Compound & Space group & System & Method & Cell volume per atom [Å^3/atom] & observed \\
\hline
ZrPtSe₄ & No. 11 & - & DFT (LDA) & 22.4 & - \\
Ag₂PbPAs & No. 99 & - & PET-OMAD-S (machine-learned potential) & 23.4 & - \\
VZr & No. 221 & -1.2% uniaxial strain along [001] & MACE-MPA-0 (machine-learned potential) & 18.4 & - \\
K₃PS₂Se₂ & No. 42 & - & DFT-r2SCAN & 29.5 & - \\
Sn4S7Te & P3m1 & +1.5% biaxial strain in the (0001) plane & PBE+D3(BJ) & 23.9 & - \\
elpasolite Cs2NaYBr6 & Fm-3m & - & PET-OMAD-S+D3(BJ) (machine-learned potential) & 33.4 & volume 36.12 Å³/atom (diffraction) \\
ordered Hf₀.₅Zr₀.₂₅Ti₀.₂₅S₂ & No. 111 & at 2.5 GPa & MACE-MPA-0 (machine-learned potential) & 19.7 & - \\
SrYCoO₄ & No. 65 & Amm2 order with 67% unlike pairs & DFT-PBEsol & 11.7 & - \\
wurtzite-derived Zn₃MoN₄ & - & - & DFT-r2SCAN & 12.1 & volume 12.33 Å³/atom (295 K, diffraction) \\
1T-TiSe₂ & - & - & PBE+D3(BJ) & 20.5 & volume 21.60 Å³/atom (diffraction) \\
tetragonal CuMnAs & - & -1.5% biaxial strain in the (001) plane & DFT-PBE & 14.2 & - \\
NbWSe2Te2 & P3m1 & +3% biaxial strain in the (0001) plane & optB88-vdW & 26.2 & - \\
TiTa₂Nb₂Ru₅ & No. 123 & - & PET-MAD-S 1.6 (machine-learned potential) & 15.6 & - \\
ordered SnSe₀.₇₅S₁.₂₅ & No. 8 & - & PET-OMAD-S+D3(BJ) (machine-learned potential) & 22.0 & - \\
alpha-KHF₂ & No. 140 & - & DFT-PBE & 14.2 & volume 13.68 Å³/atom (diffraction) \\
ordered Mg₀.₆₂₅Cd₀.₃₇₅S & No. 81 & +1% uniaxial strain along [100] & WC & 23.8 & - \\
ordered W₀.₇₅Mo₀.₂₅Se₂ & No. 44 & -1% biaxial strain in the (001) plane & CHGNet 0.3.0+D3(BJ) (machine-learned potential) & 19.7 & - \\
ilmenite-type LiNbO₃ & No. 148 & - & SevenNet-l3i5+D3(BJ) (machine-learned potential) & 11.2 & volume 11.26 Å³/atom (diffraction) \\
MnAl₁₂Pb₁₆ & No. 8 & - & DFT-PBE & 26.1 & - \\
AgCuAu₂Sn₂ & No. 71 & +0.75% uniaxial strain along [001] & PET-OMat-S (machine-learned potential) & 19.9 & - \\
Cd₄GeS₃Te₂ & No. 107 & - & DFT (LDA) & 23.0 & - \\
CdZn₂SSe₂ & No. 8 & - & DFT-PBEsol & 23.4 & - \\
ordered In₁.₅Ga₁.₅N₂Sb & No. 8 & -1.5% biaxial strain in the (100) plane & DFT-PBEsol & 17.4 & - \\
Ga₆PN₅ & No. 157 & - & PET-OMAD-S (machine-learned potential) & 12.6 & - \\
NbMo₂VS₈ & No. 187 & - & PBE+D3(BJ) & 17.4 & - \\
Na₂AgNbO₄ & No. 187 & - & DFT-PBE & 15.0 & - \\
ordered Ga₀.₅Al₀.₅N & No. 166 & - & PET-MAD-S 1.6 (machine-learned potential) & 8.8 & - \\
RuCo₃Si₈ & No. 166 & at 2.5 GPa & DFT-PBE & 13.2 & - \\
NbOS & No. 31 & - & MACE-MPA-0 (machine-learned potential) & 15.7 & - \\
LiBiTi2O6 & Pmm2 & -1.2% uniaxial strain along [100] & SevenNet-0 (machine-learned potential) & 13.7 & - \\
Y₂CoSn₈ & No. 123 & - & DFT-PBEsol & 24.7 & - \\
Co8GeSi3 & Imm2 & at 4 GPa & SevenNet-l3i5 (machine-learned potential) & 10.8 & - \\